Formula & Symmetry & System & expt. & Method & Computed direct band gap [eV] \\
\hline
In$_{2}$AlP$_{2}$As & I$\bar{4}$m2 & - & - & DFT-HSE06 & 1.738 \\
Ca$_{3}$PCl$_{3}$ & Pm$\bar{3}$m & ε$_{biax}$ = +3% in the (001) plane & - & GW (G0W0 from PBEsol) & 3.517 \\
hafnium diselenide & P2$_{1}$/c & - & HfSe2 (1T, P-3m1): smallest direct gap 2.02 eV (reflectivity) & HSE06@PBE & 1.630 \\
cubic boron arsenide & F$\bar{4}$3m & - & smallest direct gap 4.12 eV (zinc blende, 300 K, spectroscopic ellipsometry) & DFT-HSE06 & 4.132 \\